Simulation summary

| Compound | Symmetry | Theory | Result | measured |
|---|---|---|---|---|
| monoclinic vaterite (calcium carbonate) | C2/c | DFT-HSE06 | theoretical smallest direct gap 7.11 eV | - |
| triclinic TlAlAs2S5 | P1 | DFT-HSE06 | theoretical smallest direct gap 2.91 eV; theoretical E_g (with SOC) 2.42 eV | - |
| tetragonal AgAu2TaTe4 | P-42m | DFT-HSE06 | theoretical smallest direct gap 1.97 eV; theoretical E_g (with SOC) 1.53 eV | - |
| Sr2CdIrO6 | P21/c | DFT-HSE06 | theoretical smallest direct gap 2.06 eV | - |
| cubic Sr4Al6O13 | I-43m | DFT-HSE06 | theoretical smallest direct gap 4.93 eV | - |
| tetragonal MgSnSb2 | I-42d | DFT-HSE06 | theoretical smallest direct gap 1.03 eV | - |
| monoclinic Cu2ScGaO4 | C2/c | DFT-HSE06 | theoretical smallest direct gap 3.33 eV; D_calc 5.34 g/cc; energy above the convex hull of competing phases 29 meV/atom | - |
| triclinic Ag16B15NO32 | P1 | r2SCANh | theoretical smallest direct gap 1.77 eV; theoretical E_g (with SOC) 1.74 eV; D_calc 4.36 g/cc; energy above the convex hull of competing phases 97 meV/atom | - |
| monoclinic Mg3ZnInSbTe4 | Cm | DFT-HSE06 | theoretical smallest direct gap 2.07 eV; D_calc 4.43 g/cc; energy above the convex hull of competing phases 42 meV/atom | - |
| BN | F-43m | DFT-HSE06 | theoretical smallest direct gap 10.62 eV | BN (hexagonal (h-BN), P63/mmc): smallest direct gap = 6.4 eV (film, 300 K, photocurrent spectroscopy) |
| trigonal CsMgSiTe3 | P-31m | DFT-HSE06 | theoretical smallest direct gap 2.56 eV; theoretical E_g (with SOC) 2.49 eV | - |
| trigonal BaIn2SiTeS5 | P3_1 | HSE06+D3 | theoretical smallest direct gap 2.62 eV; theoretical E_g (with SOC) 2.59 eV; D_calc 4.41 g/cc; energy above the convex hull of competing phases 52 meV/atom | - |
| monoclinic disilver carbonate | - | DFT-HSE06 | theoretical smallest direct gap 2.65 eV | - |
| ZnInAlTiN4 | Pc | DFT-HSE06 | theoretical smallest direct gap 3.94 eV; theoretical E_g (with SOC) 3.70 eV | - |
| monoclinic BiNb3O9 | P2_1/m | DFT-HSE06 | theoretical smallest direct gap 3.44 eV | - |
| monoclinic Li3CuGa2Al2Ge8N16 | Pm | DFT-HSE06 | theoretical smallest direct gap 2.45 eV; theoretical E_g (with SOC) 2.43 eV | - |